formula	space group	case	theory	remark	result	measured
rhombohedral ZnGeSn2O6	R3	germanium-site bismuth, 1 of 4 replaced	HSE06 hybrid DFT	doubtful: it includes the strain energy of another functional's geometry	substitution energy 0.75 eV	-
tetragonal CdNaK2F6	I4/m	cadmium-site aluminum, 1 of 4 replaced	r2SCAN meta-GGA	doubtful: the average over energy may be far from the value at the Fermi level itself, and can even change the other way	density of states within about 0.4 eV of the Fermi level 0.469 states/eV per atom	-
monoclinic ZrLaTe3(100) surface	C2/m	film thickness 12.6 Å	r2SCAN meta-GGA	-	surface energy 0.30 J/m2	-
rhombohedral GaHf2C	R-3m	neutral carbon-site vacancy, 28 atoms per supercell	HISS	-	density of states within about 0.4 eV of the Fermi level 0.268 states/eV per atom	-
PdV2S2Se4	C2/m	sheet, 1 layer	optPBE-vdW	-	work function 5.51 eV	-
monoclinic Sn3Zr2S3Se7	Cm	freestanding sheet, 1 ML	r2SCAN+D3(BJ)	-	formation energy -0.83 eV/atom	-
orthorhombic CeSr2O4(100) surface	Pbam	film thickness 15.2 Å	DFT (PBEsol)	-	ionization energy 4.99 eV	-
monoclinic Hg3SSe2(010) surface	Cc	film thickness 12.8 Å	HSE06 hybrid DFT	-	electron affinity 4.85 eV	-
orthorhombic Ga4NAs3	Amm2	neutral interstitial lithium, 32 atoms per supercell	DFT (PBEsol)	-	density of states within about 0.4 eV of the Fermi level 0.147 states/eV per atom	-
hexagonal Sn3Pt2	P6_3/mmc	platinum-site germanium, 25% Ge-doped	HSE12s	-	density of states within about 0.4 eV of the Fermi level 0.345 states/eV per atom	-
tetragonal TiTe	P4/nmm	freestanding sheet, 1 ML	rVV10	-	cleavage energy 0.53 J/m2	-
TaWSe4	Pmma	neutral W vacancy, 24-atom cell	rev-vdW-DF2	doubtful: the cells may differ in a second way, such as a distortion that only some of them made, so their differences needn't come from the stated change	density of states within about 0.4 eV of the Fermi level 0.427 states/eV per atom	-
KAt	Fm-3m	neutral At vacancy, 32-atom cell	r2SCAN+D3(BJ)	-	net spin moment of the cell 0.998 μB; largest spin moment on one atom 0.025 μB	-
monoclinic Tl5F3Br2(010) surface	C2/m	film thickness 8.6 Å	DFT-LDA	doubtful: it includes the strain energy of another functional's geometry	surface energy 0.18 J/m2	-
orthorhombic MoP2	Cmc2_1	molybdenum-site silver, 8.33% Ag-doped	TPSS	-	density of states within about 0.4 eV of the Fermi level 0.236 states/eV per atom	-
trigonal NiCo	P-3m1	neutral antisite cobalt on the nickel sublattice, 36 atoms per supercell	DFT (PBEsol)	-	density of states within about 0.4 eV of the Fermi level 1.063 states/eV per atom; spin polarisation near the Fermi level -61.70 %; net spin moment of the cell 41.94 μB; largest spin moment on one atom 1.732 μB	-
hexagonal ZnCaOS(11-20) surface	P6_3mc	film thickness 5.6 Å	HSEsol	-	calculated band gap 3.74 eV	bulk ZnCaOS (P63mc): band gap = 3.7 eV (experimental value quoted from Sambrook et al. 2007)
tetragonal Ag3NiHf2(110) surface	P4mm	film thickness 4.8 Å	AM05	-	net magnetic moment 0.00 μB/atom	-
orthorhombic Ga3Zn4CuLa2	C222	zinc-site indium (site 3 of 3), 1 of 12 replaced	DFT (PBEsol)	doubtful	substitution energy -0.13 eV	-
monoclinic MoF5	C2/c	neutral interstitial argon, 36 atoms per supercell	r2SCAN+rVV10	-	largest shift of a host atom 2.517 Å	-
monoclinic HgCu2GeS3Se(010) surface	Cm	film thickness 7.8 Å	r2SCAN meta-GGA	-	ionization energy 5.83 eV	-
monoclinic Al7Rh2Ru5	P2/m	ruthenium-site copper (site 2 of 3), 1 of 10 replaced	DFT-LDA	-	density of states within about 0.4 eV of the Fermi level 0.529 states/eV per atom	-
tetragonal ordered InAs0.5Sb0.5(110) surface	I-42d	film thickness 13.4 Å	DFT (PBEsol)	-	ionization energy 4.69 eV	-
monoclinic PtFe9Mn2	P2/m	-	r2SCAN meta-GGA	doubtful: the cell isn't fully relaxed	density of states within about 0.4 eV of the Fermi level 0.743 states/eV per atom; spin polarisation near the Fermi level -45.44 %; largest spin moment on one atom 3.171 μB	-